DFT results

Ga2 Ge2 La1 (No. 139) was studied in PBE, where its mean atomic volume equals 22.0 Å^3/atom.

Within r²SCAN+rVV10, Au1 Bi2 Pr1 (No. 129) is found to have a mean atomic volume of 27.1 Å^3/atom.

Be1 C1 N2 (No. 122) was studied in r²SCAN, where its mean atomic volume equals 9.4 Å^3/atom.

Within r²SCAN+rVV10, Ag1 Cd1 Se2 Tl1 (No. 164) is found to have a mean atomic volume of 26.8 Å^3/atom.

Lu1 Np1 Se4 (No. 11) was studied in r²SCAN+rVV10, where its mean atomic volume equals 23.9 Å^3/atom.

copper aluminum disulfide (No. 156) was studied in r²SCAN+rVV10, where its mean atomic volume equals 16.2 Å^3/atom. In experiments on CuAlS2 (I-42d), the volume is 18.57 Å³/atom (diffraction).

Within r²SCAN+rVV10, strontium hydroxide (No. 8) is found to have a mean atomic volume of 11.6 Å^3/atom.

Within r²SCAN, Ir5 Mn1 Sn1 Zn3 (No. 160) is found to have a mean atomic volume of 14.3 Å^3/atom.

Bi2 Cl1 Ho1 O4 (No. 123) was studied in PBE, where its mean atomic volume equals 17.1 Å^3/atom. When Bi2 Cl1 Ho1 O4 (P4/mmm) is measured, the volume is 16.46 Å³/atom (diffraction).

hexagonal Na3P (P63/mmc) was studied in PBE, where its mean atomic volume equals 23.6 Å^3/atom. Experimentally, Na3P (P63/mmc) has a volume of 23.32 Å³/atom (165 K, diffraction).

dinickel boride (No. 12) (no spin) was studied in r²SCAN, where its mean atomic volume equals 8.7 Å^3/atom. When Ni2B (I4/mcm) is measured, the volume is 8.82 Å³/atom (diffraction).

Within r²SCAN+U, F2 Fe1 K1 O1 (No. 8) is found to have a mean atomic volume of 12.9 Å^3/atom.

nickel beryllide (No. 227) was studied in r²SCAN, where its mean atomic volume equals 9.2 Å^3/atom.

Ni2 Pr1 Si2 (No. 139) was studied in PBE, where its mean atomic volume equals 16.1 Å^3/atom. As measured, it has a volume of 15.77 Å³/atom (diffraction).

Within PBE, B6 Be1 Na1 (No. 166) is found to have a mean atomic volume of 8.9 Å^3/atom.

Within HSE06+D3, palladium(II) chloride (No. 12) is found to have a mean atomic volume of 23.2 Å^3/atom. In experiments on PdCl2 (Pnnm), the volume is 23.33 Å³/atom (diffraction).